Calculated properties

formula; space group; system; functional; remark; result; lab value
MgZn5O6; P3m1; -; r2SCAN; -; "unit-cell edge length a 3.247 Å; cell parameter along the c axis 15.59 Å; volumetric mass density 5.217 g/cm3; average nearest-neighbor distance ⟨dNN⟩ 1.972 Å; d_min(O–first shell) 1.960 Å; largest O–ligand distance in the first coordination shell 1.990 Å"; -
monoclinic intermetallic AuIn₃; C2/m; ε_biax = -1.5% in the (001) plane; PBEsol; -; "unit-cell edge length a 6.088 Å; cell length b 3.521 Å; cell parameter along the c axis 8.933 Å; volumetric mass density 9.683 g/cm3; average nearest-neighbor distance ⟨dNN⟩ 2.880 Å; d_min(In–first shell) 2.799 Å"; -
GeSi2N4; Pm; -0.8% uniaxial strain along [001]; PBEsol; -; "unit-cell edge length a 7.765 Å; cell length b 2.970 Å; cell parameter along the c axis 7.704 Å; volumetric mass density 3.970 g/cm3; average nearest-neighbor distance ⟨dNN⟩ 1.753 Å; d_min(Ge–first shell) 1.795 Å"; -
orthorhombic titanium vanadium cobalt silicide Ti₂VCo₃Si₃; Amm2; -; PBE; -; "unit-cell edge length a 3.649 Å; cell length b 10.28 Å; cell parameter along the c axis 6.086 Å"; -
monoclinic tantalum zirconium niobium nitride Ta₃Zr₂NbN₃; Cm; ε_biax = +0.5% in the (001) plane; r2SCAN; -; "unit-cell edge length a 5.438 Å; cell length b 9.368 Å; cell parameter along the c axis 5.015 Å; volumetric mass density 11.18 g/cm3; average nearest-neighbor distance ⟨dNN⟩ 2.179 Å; d_min(Nb–first shell) 2.207 Å"; -
PtMn; P4/mmm; -0.5% biaxial strain in the (110) plane; PBEsol; not the ground state; "unit-cell edge length a 2.866 Å; cell parameter along the c axis 3.503 Å; volumetric mass density 14.43 g/cm3; average nearest-neighbor distance ⟨dNN⟩ 2.670 Å; d_min(Mn–first shell) 2.670 Å; largest Mn–ligand distance in the first coordination shell 2.866 Å"; unstrained PtMn (P4/mmm): a = 2.83, c = 3.66 Å (diffraction)
orthorhombic Cd₄S₂SeTe; Pmmm; -; PBEsol; -; "unit-cell edge length a 3.946 Å; cell length b 5.633 Å; cell parameter along the c axis 7.970 Å; volumetric mass density 6.753 g/cm3; average nearest-neighbor distance ⟨dNN⟩ 2.761 Å"; -
tetragonal Ho₂O₈PV; I4̄m2; -; PBE+U; -; "unit-cell edge length a 7.075 Å; cell parameter along the c axis 6.184 Å"; -
MnCoSb6; C2/m; -; PBEsol; -; "unit-cell edge length a 12.80 Å; cell length b 9.089 Å; cell parameter along the c axis 9.089 Å; volumetric mass density 7.455 g/cm3; average nearest-neighbor distance ⟨dNN⟩ 2.520 Å; angle β between the conventional lattice vectors a and c 134.6 °"; -
tetragonal ordered Hf₀.₅Ti₀.₅O₂; I4̄m2; ε_biax = -0.8% in the (001) plane; PBEsol; -; "unit-cell edge length a 3.854 Å; cell parameter along the c axis 10.15 Å; volumetric mass density 6.396 g/cm3; average nearest-neighbor distance ⟨dNN⟩ 1.975 Å; d_min(Hf–first shell) 2.008 Å; largest Hf–ligand distance in the first coordination shell 2.152 Å"; unstrained Hf0.5Ti0.5O2 (Pbcn): density = 7.21 g/cm³
Ti4CrN5; R-3m; at 3 GPa; PBE; -; "unit-cell edge length a 2.993 Å; cell parameter along the c axis 36.05 Å; volumetric mass density 5.583 g/cm3; average nearest-neighbor distance ⟨dNN⟩ 2.099 Å; d_min(Ti–first shell) 2.110 Å; largest Ti–ligand distance in the first coordination shell 2.122 Å"; -
SnSi4Ge5; R3m; +2% biaxial strain in the (0001) plane; PBEsol; -; "unit-cell edge length a 4.070 Å; cell parameter along the c axis 48.68 Å; volumetric mass density 4.238 g/cm3; average nearest-neighbor distance ⟨dNN⟩ 2.423 Å; d_min(Si–first shell) 2.384 Å; largest Si–ligand distance in the first coordination shell 2.464 Å"; -
trigonal IPTi; P3m1; P = 1 GPa; r²SCAN+rVV10; -; "unit-cell edge length a 3.679 Å; cell parameter along the c axis 6.108 Å; volumetric mass density 4.770 g/cm3; average nearest-neighbor distance ⟨dNN⟩ 2.564 Å"; -
hexagonal Co₂OS; P6̄m2; -; PBEsol; -; "unit-cell edge length a 3.034 Å; cell parameter along the c axis 5.020 Å; volumetric mass density 6.885 g/cm3; average nearest-neighbor distance ⟨dNN⟩ 2.152 Å; d_min(S–first shell) 2.150 Å; largest S–ligand distance in the first coordination shell 2.150 Å"; -
Li2Br3; R-3c; at 2 GPa; PBEsol; -; "unit-cell edge length a 6.680 Å; cell parameter along the c axis 16.25 Å; volumetric mass density 4.023 g/cm3; average nearest-neighbor distance ⟨dNN⟩ 2.538 Å; d_min(Br–first shell) 2.538 Å; largest Br–ligand distance in the first coordination shell 2.669 Å"; -
SnSi2C3; P3m1; -; PBE; -; "unit-cell edge length a 3.256 Å; cell parameter along the c axis 8.325 Å; volumetric mass density 4.581 g/cm3; average nearest-neighbor distance ⟨dNN⟩ 1.836 Å; d_min(Si–first shell) 1.839 Å; largest Si–ligand distance in the first coordination shell 1.992 Å"; -
trigonal ordered Sn₀.₂₅Si₀.₇₅; P3m1; +2.4% [11̄00] uniaxial strain; r2SCAN; -; "unit-cell edge length a 4.091 Å; cell parameter along the c axis 6.668 Å; volumetric mass density 3.540 g/cm3; average nearest-neighbor distance ⟨dNN⟩ 2.427 Å; d_min(Sn–first shell) 2.537 Å; largest Sn–ligand distance in the first coordination shell 2.609 Å"; -
NbW3Se6Te2; Pm; -1.6% uniaxial strain along [010]; PBE+D3(BJ); -; "unit-cell edge length a 5.849 Å; cell length b 3.318 Å; cell parameter along the c axis 13.01 Å; volumetric mass density 9.038 g/cm3; average nearest-neighbor distance ⟨dNN⟩ 2.570 Å; d_min(Te–first shell) 2.716 Å"; -
tetragonal platinum silicide Pt₂Si; I4/mmm; ε_biax = +1.2% in the (110) plane; PBEsol; -; "unit-cell edge length a 3.939 Å; cell parameter along the c axis 6.022 Å; volumetric mass density 14.87 g/cm3; average nearest-neighbor distance ⟨dNN⟩ 2.479 Å; d_min(Pt–first shell) 2.479 Å; largest Pt–ligand distance in the first coordination shell 3.011 Å"; unstrained Pt2Si (I4/mmm): a = 3.933, c = 5.91 Å, density = 16.268 g/cm³ (X-ray)
hexagonal intermetallic Ru₅Pt; P6̄m2; ε_biax = -0.75% in the (0001) plane; PBE; -; "unit-cell edge length a 2.714 Å; cell parameter along the c axis 13.12 Å; volumetric mass density 13.89 g/cm3; average nearest-neighbor distance ⟨dNN⟩ 2.638 Å; d_min(Ru–first shell) 2.610 Å; largest Ru–ligand distance in the first coordination shell 2.790 Å"; -
Cs3B2V3O12; P-62m; -; PBE+U; -; "unit-cell edge length a 8.781 Å; cell parameter along the c axis 3.856 Å"; -
hexagonal intermetallic LiErV; P6₃mc; -; PBE; -; "unit-cell edge length a 9.290 Å; cell parameter along the c axis 6.778 Å"; -
AgCuBr2; P-4m2; -; PBE+D3(BJ); -; "unit-cell edge length a 4.036 Å; cell parameter along the c axis 5.777 Å; volumetric mass density 5.843 g/cm3; average nearest-neighbor distance ⟨dNN⟩ 2.649 Å"; -
trigonal barium zirconium vanadium sulfide Ba₂ZrVS₆; P3̄m1; ε_biax = +0.75% in the (112̄0) plane; PBE; -; "unit-cell edge length a 6.897 Å; cell parameter along the c axis 5.957 Å; volumetric mass density 4.146 g/cm3; average nearest-neighbor distance ⟨dNN⟩ 2.612 Å; d_min(S–first shell) 2.410 Å; largest S–ligand distance in the first coordination shell 2.549 Å"; -